{"formula": "La3LuNa4O4", "sg": "I4mm", "xc": "r2SCAN+D3(BJ)", "density of states within about 0.4 eV of the Fermi level [states/eV per atom]": 0.395}
{"formula": "Mg3ZnZr4Bi4", "sg": "I4mm", "xc": "GGA-PBEsol", "density of states within about 0.4 eV of the Fermi level [states/eV per atom]": 0.431, "shear modulus (Hill average) [GPa]": 32.18, "Young's modulus (Hill average) [GPa]": 82.82, "highest zone-centre vibration of the computed cell [cm⁻¹]": 244.8, "energy of mixing from MgZrBi and ZnZrBi in the P4/nmm structure [meV/atom]": 8.513, "Poisson's ratio (Hill average)": 0.287}
{"formula": "WSn3S6Te2", "sg": "P3m1", "case": "constrained to the WMo3S6Te2 lattice", "xc": "HSE06 hybrid DFT", "remark": "doubtful", "density of states within about 0.4 eV of the Fermi level [states/eV per atom]": 0.210}
{"formula": "CoNi3Mn4", "sg": "Im-3m", "xc": "mBEEF", "density of states within about 0.4 eV of the Fermi level [states/eV per atom]": 0.251, "spin polarisation near the Fermi level [%]": 33.77, "largest spin moment on one atom [μB]": 3.705}
{"formula": "TiWC", "sg": "I41md", "xc": "r2SCAN meta-GGA", "density of states within about 0.4 eV of the Fermi level [states/eV per atom]": 0.390}
{"formula": "Zn3Al", "sg": "P-1", "xc": "r2SCAN meta-GGA", "density of states within about 0.4 eV of the Fermi level [states/eV per atom]": 0.270}
{"formula": "Ti4Ru4C3N", "sg": "I4mm", "xc": "vdW-DF-cx", "density of states within about 0.4 eV of the Fermi level [states/eV per atom]": 0.547}
{"formula": "Ti3Co2IrAl6", "sg": "Cmmm", "xc": "GGA-PBEsol", "remark": "doubtful: it relaxed to a cell whose proportions differ from the given one's by over 8%", "density of states within about 0.4 eV of the Fermi level [states/eV per atom]": 0.706, "shear modulus (Hill average) [GPa]": 87.82, "Young's modulus (Hill average) [GPa]": 220.6, "highest zone-centre vibration of the computed cell [cm⁻¹]": 379.3, "energy of mixing from TiCoAl2 and TiIrAl2 in the P4/mmm structure [meV/atom]": 2.763, "Poisson's ratio (Hill average)": 0.256}
{"formula": "Zr5TaAl3C3", "sg": "Cm", "xc": "HSE03", "density of states within about 0.4 eV of the Fermi level [states/eV per atom]": 0.357, "energy of mixing from Zr2AlC and Ta2AlC in the R3m structure [meV/atom]": -8.636}
{"formula": "PtPdNi2", "sg": "Cmmm", "xc": "DFT-LDA", "density of states within about 0.4 eV of the Fermi level [states/eV per atom]": 1.643, "spin polarisation near the Fermi level [%]": -38.93, "largest spin moment on one atom [μB]": 0.702}
{"formula": "VPt", "sg": "P4/mmm", "xc": "r2SCAN+SOC", "density of states within about 0.4 eV of the Fermi level [states/eV per atom]": 0.749}
{"formula": "Fe2Pt2Ga", "sg": "C2/m", "xc": "SCAN+rVV10", "remark": "doubtful: it relaxed to a cell whose proportions differ from the given one's by over 8%", "density of states within about 0.4 eV of the Fermi level [states/eV per atom]": 0.575, "spin polarisation near the Fermi level [%]": -40.53, "largest spin moment on one atom [μB]": 3.055}
{"formula": "CoInO4", "sg": "P21/c", "xc": "r2SCAN meta-GGA", "density of states within about 0.4 eV of the Fermi level [states/eV per atom]": 0.339, "spin polarisation near the Fermi level [%]": -92.17, "largest spin moment on one atom [μB]": 0.999}
{"formula": "Fe2Sb", "sg": "P4/nmm", "xc": "r2SCAN meta-GGA", "density of states within about 0.4 eV of the Fermi level [states/eV per atom]": 0.482, "spin polarisation near the Fermi level [%]": -27.70, "highest zone-centre vibration of the computed cell [cm⁻¹]": 283.9, "largest spin moment on one atom [μB]": 2.897}
{"formula": "Sc4Au6CuPd", "sg": "I4mm", "xc": "HSE06 hybrid DFT", "density of states within about 0.4 eV of the Fermi level [states/eV per atom]": 0.316}
{"formula": "Ti6Cu2RuZn3", "sg": "Cmmm", "xc": "r2SCAN meta-GGA", "density of states within about 0.4 eV of the Fermi level [states/eV per atom]": 0.826, "highest zone-centre vibration of the computed cell [cm⁻¹]": 284.0, "energy of mixing from Ti2RuZn and Ti2CuZn in the P4/mmm structure [meV/atom]": 16.04}
{"formula": "La5Ta2O12", "sg": "C2/m", "xc": "WC", "remark": "doubtful: a missing or small moment may come from starting with too little spin, or none", "density of states within about 0.4 eV of the Fermi level [states/eV per atom]": 0.100}
{"formula": "pyrochlore Lu2V2O7", "case": "at 9 GPa", "xc": "r2SCAN-L", "density of states within about 0.4 eV of the Fermi level [states/eV per atom]": 0.287, "spin polarisation near the Fermi level [%]": 99.07, "largest spin moment on one atom [μB]": 0.978, "observed": "Lu2V2O7 (Fd-3m) at ambient pressure: ordered moment 0.97 μB (powder, for V, 5 K, SQUID saturation moment per V)"}
{"formula": "HfNbSi2O7", "sg": "C2", "xc": "r2SCAN meta-GGA", "density of states within about 0.4 eV of the Fermi level [states/eV per atom]": 0.269}
{"formula": "Ti10CdIn", "sg": "C2/m", "case": "-2% uniaxial strain along [100]", "xc": "DFT-LDA", "density of states within about 0.4 eV of the Fermi level [states/eV per atom]": 1.393, "energy relative to the unstrained cell [meV/atom]": 0.820, "uniaxial stress, positive in tension [GPa]": -0.673}
{"formula": "STe2", "sg": "Fmmm", "xc": "HSE06+D3(BJ)", "remark": "doubtful", "density of states within about 0.4 eV of the Fermi level [states/eV per atom]": 0.376}
{"formula": "Ta3As5", "sg": "Cmcm", "xc": "HSE06 hybrid DFT", "remark": "doubtful: this method may have relaxed the cell to another structure than the given one", "density of states within about 0.4 eV of the Fermi level [states/eV per atom]": 0.421}
{"formula": "HfZrV10", "sg": "C2/m", "case": "-0.8% isotropic strain within the (001) plane", "xc": "GGA-PBEsol", "density of states within about 0.4 eV of the Fermi level [states/eV per atom]": 1.611, "energy relative to the unstrained cell [meV/atom]": 0.710, "mean in-plane stress, positive in tension [GPa]": -1.015}
{"formula": "Sr2CaIn3Bi6", "sg": "C2/m", "xc": "WC", "density of states within about 0.4 eV of the Fermi level [states/eV per atom]": 0.466}
{"formula": "AuSe", "sg": "C2/m", "xc": "r2SCAN+rVV10", "density of states within about 0.4 eV of the Fermi level [states/eV per atom]": 0.092}
{"formula": "SnTe2", "sg": "P-3m1", "xc": "DFT-LDA", "density of states within about 0.4 eV of the Fermi level [states/eV per atom]": 0.518}
{"formula": "MgSc4Zr", "sg": "P4/mmm", "xc": "HSE06 hybrid DFT", "density of states within about 0.4 eV of the Fermi level [states/eV per atom]": 1.061}
{"formula": "MgNbN2", "sg": "R-3m", "xc": "rev-vdW-DF2", "density of states within about 0.4 eV of the Fermi level [states/eV per atom]": 0.348}
{"formula": "CaAu3Al2", "sg": "P6/mmm", "xc": "GGA-PBEsol", "remark": "doubtful", "density of states within about 0.4 eV of the Fermi level [states/eV per atom]": 0.407}
{"formula": "Ta2Zr3VN6", "sg": "P-6m2", "xc": "HISS", "density of states within about 0.4 eV of the Fermi level [states/eV per atom]": 0.298}
{"formula": "Pd2Ni4Zn5Cd", "sg": "I4/mmm", "xc": "r2SCAN meta-GGA", "density of states within about 0.4 eV of the Fermi level [states/eV per atom]": 0.355, "highest zone-centre vibration of the computed cell [cm⁻¹]": 239.3, "energy of mixing from PdNi2Zn3 and PdNi2Cd3 in the P4/mmm structure [meV/atom]": 24.73}
{"formula": "Sr2LaHfO6", "sg": "C2/m", "xc": "HSEsol", "remark": "doubtful: a missing or small moment may come from starting with too little spin, or none", "density of states within about 0.4 eV of the Fermi level [states/eV per atom]": 0.731}